Calculated properties

* In (I4/mmm, tetragonal): revPBE volume per atom 28.4 Å³/atom; vs expt.: volume 26.02 Å³/atom (diffraction)
* Rb4Ge(P2Se6)2 (Pca21, orthorhombic): rev-vdW-DF2 volume per atom 29.7 Å³/atom; vs expt.: volume 30.18 Å³/atom (293 K, diffraction)
* awaruite (FeNi3): BLYP volume per atom 11.7 Å³/atom; vs expt.: volume 11.14 Å³/atom (diffraction)
* inyoite (CaB3O3(OH)5·4H2O): vdW-DF2 volume per atom 8.9 Å³/atom
* EuVO4 (I41/amd): PBE+U volume per atom 14.4 Å³/atom
* corundum-type Mg4Nb2O9: GGA-PBE volume per atom 11.1 Å³/atom; vs expt.: volume 10.79 Å³/atom (diffraction)
* Cs2Hg3I8 (Cm, monoclinic): BEEF-vdW volume per atom 52.9 Å³/atom; vs expt.: volume 45.23 Å³/atom (294 K, diffraction)
* GdFeO3 (Pnma): optB86b-vdW volume per atom 11.4 Å³/atom; vs expt.: volume 11.50 Å³/atom (diffraction)
* empressite (AgTe): revTPSS (remark: it relaxed far from the starting structure) volume per atom 24.5 Å³/atom; vs expt.: volume 25.74 Å³/atom (diffraction)
* Sc2Al (P63/mmc): GGA-PBE volume per atom 21.3 Å³/atom
* LaRhO3 (Pnma): r²SCAN volume per atom 12.5 Å³/atom; vs expt.: volume 12.43 Å³/atom (294 K, diffraction)
* filled skutterudite LaRu4Sb12: vdW-DF3-opt2 volume per atom 24.0 Å³/atom
* marcasite-type RuSb2 (Pnnm, orthorhombic): HSE volume per atom 21.0 Å³/atom; vs expt.: volume 21.05 Å³/atom (diffraction)
* ferroelectric Sn2P2S6: HSE (remark: it relaxed far from the starting structure) volume per atom 25.3 Å³/atom; vs expt.: volume 22.86 Å³/atom (diffraction)
* LiMgVO4 (Cmcm, orthorhombic): r2SCAN0 volume per atom 10.5 Å³/atom; vs expt.: volume 10.80 Å³/atom (293 K, diffraction)
* PdTe2 (P-3m1, trigonal): LDA volume per atom 23.4 Å³/atom; vs expt.: volume 23.90 Å³/atom (113 K, diffraction)